- trigonal HfSSe [No. 156], Ta-for-Hf substitution (Ta_Hf), 1 in 9: PBE calculated largest gap near EF 0.316 eV, calculated energy gap between occupied and unoccupied states 0.000 eV
- trigonal In₃P₂As [No. 156]: r2SCAN calculated largest gap near EF 0.706 eV, calculated energy gap between occupied and unoccupied states 0.706 eV
- monoclinic ordered In₀.₂₅Ga₀.₇₅As [No. 8]: HSE06 calculated largest gap near EF 0.770 eV, calculated energy gap between occupied and unoccupied states 0.770 eV [measured: In0.25Ga0.75As (alloy, F-43m): band gap 1.18 eV (film, strained on GaAs, optical measurement)]
- In4Se3S [C2/m]: PBE+D3(BJ) calculated largest gap near EF 0.467 eV, calculated energy gap between occupied and unoccupied states 0.467 eV
- orthorhombic InGaAlAs₃ [No. 44]: HSE06@PBE calculated largest gap near EF 1.348 eV, calculated energy gap between occupied and unoccupied states 1.348 eV
- rock-salt SrO, Cl-for-O substitution (Cl_O), 1 in 16: WC (remark: doubtful: the moment doesn't fit the electron count, so bands are partly filled on this k-mesh) calculated largest gap near EF 2.946 eV, calculated energy gap between occupied and unoccupied states 0.000 eV [measured: undoped SrO (Fm-3m): band gap 6.0 eV]
- orthorhombic SiCO₄ [No. 20]: PBE calculated largest gap near EF 6.369 eV, calculated energy gap between occupied and unoccupied states 6.369 eV
- chalcopyrite AgAlSe₂, neutral Ag vacancy defect (v_Ag), 32-atom cell: PBEsol calculated largest gap near EF 1.299 eV, calculated energy gap between occupied and unoccupied states 0.000 eV [measured: undoped AgAlSe2 (I-42d): band gap 2.7 eV (powder, diffuse reflectance)]
- tetragonal ordered InP₀.₈As₀.₂ [No. 119], Cd-for-In substitution (Cd_In) (site 2 of 3), 10% Cd: PBE calculated largest gap near EF 0.219 eV, calculated energy gap between occupied and unoccupied states 0.000 eV
- trigonal ordered MoS₁.₅Se₀.₅ [No. 156]: HSE06@PBE calculated largest gap near EF 1.211 eV, calculated energy gap between occupied and unoccupied states 1.211 eV [measured: MoS1.5Se0.5 (alloy, P63/mmc): optical gap 1.79 eV (1 layer, photoluminescence)]
- monoclinic KSbS₂ [No. 15], neutral S-on-Sb antisite (S_Sb), 32-atom cell: HSE06@PBE calculated largest gap near EF 1.044 eV, calculated energy gap between occupied and unoccupied states 0.922 eV, net spin magnetization integrated over the cell 1 μB, largest local spin magnetic moment μ_spin 0.236 μB [measured: undoped KSbS2 (C2/c): band gap 1.67 eV (polycrystal, 300 K, database entry flagged as not calculated)]
- rhombohedral NaBiSSe [No. 160], neutral Bi-on-Se antisite (Bi_Se), 28-atom cell: PBEsol calculated largest gap near EF 0.866 eV, calculated energy gap between occupied and unoccupied states 0.000 eV